DFT results

Task: estimate the r²SCAN result for TiV₃C₂P₂ in P3m1, No. 156.
Answer: phonon-limited in-plane resistivity ρ_ab at 300 K 28.25 micro-ohm cm, 300 K lattice-scattering resistivity along c 21.71 micro-ohm cm, EPC constant λ 0.291 and electron mean free path (EMFP) at 300 K 7.212 nm

Task: estimate the PBEsol result for IrO2 in P42/mnm (-1.5% uniaxial strain along [001]).
Answer: phonon-limited in-plane resistivity ρ_ab at 300 K 6.929 micro-ohm cm, 300 K lattice-scattering resistivity along c 11.88 micro-ohm cm, EPC constant λ 0.159 and electron mean free path (EMFP) at 300 K 16.02 nm
When unstrained IrO2 (rutile, P42/mnm) is measured, the resistivity is 28 μΩ cm (single crystal, in the basal plane, 300 K, resistivity) and the resistivity is 49 μΩ cm (single crystal, along c, 300 K, resistivity).

Q: What does r²SCAN give for Ca₂Sb (calcium antimonide) in P4/nmm, No. 129 (remark: doubtful)?
A: The phonon-limited in-plane resistivity ρ_ab at 300 K is 111.9 micro-ohm cm, the 300 K lattice-scattering resistivity along c is 399.7 micro-ohm cm, the EPC constant λ is 0.487 and the electron mean free path (EMFP) at 300 K is 2.602 nm.

Q: What does r²SCAN give for AlB2-type YB2 in P6/mmm?
A: The phonon-limited in-plane resistivity ρ_ab at 300 K is 14.04 micro-ohm cm, the 300 K lattice-scattering resistivity along c is 15.48 micro-ohm cm, the EPC constant λ is 0.410 and the electron mean free path (EMFP) at 300 K is 9.732 nm.
In experiments on YB2 (P6/mmm), the resistivity is 39 μΩ cm (AlB2 type, single crystal, in the basal plane) and the resistivity is 39 μΩ cm (298 K).

Task: estimate the r²SCAN result for La₂Cu₂SbP in P-6m2, No. 187 (on the lattice of La2Pt2SbP) (remark: doubtful).
Answer: phonon-limited in-plane resistivity ρ_ab at 300 K 141.8 micro-ohm cm, 300 K lattice-scattering resistivity along c 311.9 micro-ohm cm, EPC constant λ 1.278 and electron mean free path (EMFP) at 300 K 0.969 nm

Task: estimate the PBEsol result for Au₂InZn₃ intermetallic in P-4m2, No. 115 (on the lattice of Au2InAl3).
Answer: phonon-limited in-plane resistivity ρ_ab at 300 K 10.97 micro-ohm cm, 300 K lattice-scattering resistivity along c 11.64 micro-ohm cm, EPC constant λ 0.696 and electron mean free path (EMFP) at 300 K 8.924 nm

Task: estimate the PBEsol result for Pd₃Cu intermetallic in I4/mmm, No. 139.
Answer: phonon-limited in-plane resistivity ρ_ab at 300 K 11.79 micro-ohm cm, 300 K lattice-scattering resistivity along c 22.61 micro-ohm cm, EPC constant λ 0.346 and electron mean free path (EMFP) at 300 K 9.932 nm

Task: estimate the PBEsol result for MoWO4 in P-421m (remark: doubtful).
Answer: phonon-limited in-plane resistivity ρ_ab at 300 K 36.66 micro-ohm cm, 300 K lattice-scattering resistivity along c 103.6 micro-ohm cm, EPC constant λ 0.234 and electron mean free path (EMFP) at 300 K 8.562 nm